Computed values

Ni4SnSb [P4mm] by r2SCAN => unit-cell parameter a 3.746 angstrom, c 6.072 angstrom, D_calc 9.261 g cm⁻³, mean nearest-neighbour (NN) spacing 2.520 angstrom, shortest Ni nearest-neighbour distance 2.497 angstrom, longest Ni bond length in the first coordination shell 2.656 angstrom
VCoGe [Pnma] by r2SCAN => unit-cell parameter a 6.022 angstrom, b 3.633 angstrom, c 6.902 angstrom, D_calc 8.029 g cm⁻³, mean nearest-neighbour (NN) spacing 2.375 angstrom, shortest Co nearest-neighbour distance 2.295 angstrom
RhSn [Pnma], (100) in-plane biaxial strain of -1.2% by r2SCAN => unit-cell parameter a 5.903 angstrom, b 3.858 angstrom, c 6.528 angstrom, D_calc 9.902 g cm⁻³, mean nearest-neighbour (NN) spacing 2.651 angstrom, shortest Rh nearest-neighbour distance 2.651 angstrom
La3NbO7 [Cmcm] by HSE06 => unit-cell parameter a 11.13 angstrom, b 7.569 angstrom, c 7.765 angstrom, D_calc 6.313 g cm⁻³, mean nearest-neighbour (NN) spacing 2.150 angstrom, shortest Nb nearest-neighbour distance 1.980 angstrom; vs observed: a = 11.167, b = 7.629, c = 7.753 Å (diffraction, on the paper's own axes)
WPd6Ga [P4/mmm] by r2SCAN => unit-cell parameter a 3.888 angstrom, c 7.842 angstrom, D_calc 12.49 g cm⁻³, mean nearest-neighbour (NN) spacing 2.735 angstrom, shortest Pd nearest-neighbour distance 2.730 angstrom, longest Pd bond length in the first coordination shell 2.793 angstrom
BAlN2 [Pca2_1] by r2SCAN => unit-cell parameter a 4.810 angstrom, b 5.879 angstrom, c 4.444 angstrom, D_calc 3.479 g cm⁻³, mean nearest-neighbour (NN) spacing 1.666 angstrom, shortest B nearest-neighbour distance 1.596 angstrom
Ag8Cu [C2/m] by PBEsol => unit-cell parameter a 9.535 angstrom, b 2.833 angstrom, c 11.69 angstrom, D_calc 10.63 g cm⁻³, mean nearest-neighbour (NN) spacing 2.759 angstrom, lattice angle β of the conventional cell 113.6 degrees
TaRuCo2 [I4/mmm], (001) in-plane biaxial strain of +1.6% by r2SCAN => unit-cell parameter a 3.766 angstrom, c 7.306 angstrom, D_calc 12.82 g cm⁻³, mean nearest-neighbour (NN) spacing 2.623 angstrom, shortest Ru nearest-neighbour distance 2.623 angstrom, longest Ru bond length in the first coordination shell 2.663 angstrom
Rb2MgCdF6 [Fm-3m] by PBEsol => unit-cell parameter a 8.455 angstrom, D_calc 4.633 g cm⁻³, mean nearest-neighbour (NN) spacing 2.222 angstrom
WZ gallium arsenide by HSE06 => unit-cell parameter a 4.002 angstrom, c 6.593 angstrom, D_calc 5.254 g cm⁻³, mean nearest-neighbour (NN) spacing 2.455 angstrom, shortest Ga nearest-neighbour distance 2.455 angstrom, longest Ga bond length in the first coordination shell 2.467 angstrom; vs observed: a = 3.989, c = 6.564 Å (powder); GaAs (zincblende, F-43m): density 5.3 g/cm³ (300 K)
Rb2Ag2HfS4 [C222] by r2SCAN => unit-cell parameter a 6.082 angstrom, b 13.50 angstrom, c 6.057 angstrom, D_calc 4.631 g cm⁻³, mean nearest-neighbour (NN) spacing 2.684 angstrom
AuCuF6 [R-3] by r2SCAN => unit-cell parameter a 5.268 angstrom, D_calc 5.637 g cm⁻³, mean nearest-neighbour (NN) spacing 1.954 angstrom
ZnTaVO6 [Cm] by HSE06 => unit-cell parameter a 9.566 angstrom, b 3.684 angstrom, c 6.513 angstrom, D_calc 6.162 g cm⁻³, mean nearest-neighbour (NN) spacing 1.802 angstrom, lattice angle β of the conventional cell 112.6 degrees
Cu2HfP2 [P-3m1], (0001) in-plane biaxial strain of -1% by r2SCAN => unit-cell parameter a 3.744 angstrom, c 6.178 angstrom, D_calc 8.137 g cm⁻³, mean nearest-neighbour (NN) spacing 2.357 angstrom, shortest P nearest-neighbour distance 2.285 angstrom, longest P bond length in the first coordination shell 2.647 angstrom; vs observed: unstrained Cu2HfP2 (P-3m1): a = 3.799, c = 6.16 Å (powder)
gallium vanadate [Cmcm] by HSE06 => unit-cell parameter a 5.568 angstrom, b 8.239 angstrom, c 6.058 angstrom, D_calc 4.414 g cm⁻³, mean nearest-neighbour (NN) spacing 1.741 angstrom, shortest O nearest-neighbour distance 1.640 angstrom
In2Ga2B4AsP7 [P1], P1 order with 32% unlike pairs by HSE06 => unit-cell parameter a 6.190 angstrom, b 7.111 angstrom, c 7.342 angstrom, D_calc 4.365 g cm⁻³, mean nearest-neighbour (NN) spacing 2.102 angstrom
KLiSn4Cl10 [I422], under 4.5 GPa by r2SCAN => unit-cell parameter a 7.486 angstrom, c 13.04 angstrom, D_calc 3.979 g cm⁻³, mean nearest-neighbour (NN) spacing 2.708 angstrom, shortest Cl nearest-neighbour distance 2.640 angstrom, longest Cl bond length in the first coordination shell 3.483 angstrom
In3Ga2As3Sb2 [Imm2] by r2SCAN => unit-cell parameter a 4.322 angstrom, b 4.339 angstrom, c 30.56 angstrom, D_calc 5.518 g cm⁻³, mean nearest-neighbour (NN) spacing 2.615 angstrom
Zr4N3 [Cmmm], (001) in-plane biaxial strain of -1.2% by r2SCAN => unit-cell parameter a 6.401 angstrom, b 9.058 angstrom, c 3.294 angstrom, D_calc 7.077 g cm⁻³, mean nearest-neighbour (NN) spacing 2.247 angstrom, shortest N nearest-neighbour distance 2.231 angstrom
hexagonal Ni3In, (0001) in-plane biaxial strain of +1.5% by PBEsol => unit-cell parameter a 5.345 angstrom, c 4.117 angstrom, D_calc 9.483 g cm⁻³, mean nearest-neighbour (NN) spacing 2.526 angstrom, shortest Ni nearest-neighbour distance 2.488 angstrom, longest Ni bond length in the first coordination shell 2.857 angstrom; vs observed: unstrained Ni3In (Ni3Sn type, P63/mmc): a = 5.32, c = 4.24 Å
Al2SiSe [I-42d], under 4 GPa by HSE06 => unit-cell parameter a 5.593 angstrom, c 11.32 angstrom, D_calc 3.022 g cm⁻³, mean nearest-neighbour (NN) spacing 2.403 angstrom, average of the 4 shortest interatomic distances from the Si site 2.374 angstrom
A15 Mo3Sn [Pm-3n] by r2SCAN => unit-cell parameter a 5.098 angstrom, D_calc 10.19 g cm⁻³, mean nearest-neighbour (NN) spacing 2.624 angstrom; vs observed: a = 5.094 Å (A15)
C2H4N2S2 [P2_1/c], under 1 GPa by r2SCAN+D3(BJ) => unit-cell parameter a 3.782 angstrom, b 7.584 angstrom, c 8.170 angstrom, D_calc 1.761 g cm⁻³, mean nearest-neighbour (NN) spacing 1.178 angstrom, shortest N nearest-neighbour distance 1.031 angstrom
ZnHg3P8 [C2/m], (100) in-plane biaxial strain of -0.75% by r2SCAN+D3(BJ) => unit-cell parameter a 9.556 angstrom, b 6.524 angstrom, c 7.765 angstrom, D_calc 6.401 g cm⁻³, mean nearest-neighbour (NN) spacing 2.279 angstrom, shortest Hg nearest-neighbour distance 2.474 angstrom